Simulation summary

Bi2S7Sr2 (space group #74) | DFT (PBEsol) | lowest zone-centre optic mode frequency (negative when imaginary): -265.4 cm^-1
Co3RhSi8 (space group #89) | MS2 | density of states within about 0.4 eV of the Fermi energy: 0.317 states/eV per atom
Ge2W (space group #139) | TM (remark: doubtful: the cell isn't fully relaxed) | E_f: -0.13 eV per atom
BeMg3S4 (space group P-43m) | r2SCAN+D4 | computed E_gap: 4.16 eV
B4N2AsP (space group Pm), at 4.5 GPa | GFN1-xTB (tight binding) | lowest zone-centre optic mode frequency (negative when imaginary): 171.4 cm^-1
O8ScV2Y (space group #82) | r2SCAN meta-GGA (remark: doubtful) | reciprocal of the direction-averaged inverse hole effective mass: 1.967 mₑ
CF2La2 (space group #164) | HSE06 hybrid DFT | E_f: -2.46 eV per atom
L12-ordered CrPt3, -1.5% biaxial strain in the (001) plane | DFT (PBEsol) | magnetic moment: 0.65 μ_B/atom; vs expt.: CrPt3 (Pm-3m): net moment 0.63 μB/atom (from the magnetisation, on an annealed alloy)
PdW8 (space group #139) | DFT (PBEsol) | density of states within about 0.2 eV of the Fermi energy: 0.838 states/eV per atom | GH: 99.53 GPa | Hill-averaged Young's modulus: 268.9 GPa | second-order elastic constant C11: 397.0 GPa | second-order elastic constant C12: 262.1 GPa | second-order elastic constant C13: 232.7 GPa
CInY2 (space group #166) | r2SCAN meta-GGA | ρ(300 K): 58.1 μΩ·cm
GaPt3Ti2 (space group #123) | MACE-MPA-0 (machine-learned potential) | atomic volume: 15.7 Å^3/atom
Ti4N3O (space group Cmmm), on the lattice of Zr4N3O | AM05 | density of states within about 0.2 eV of the Fermi energy: 0.489 states/eV per atom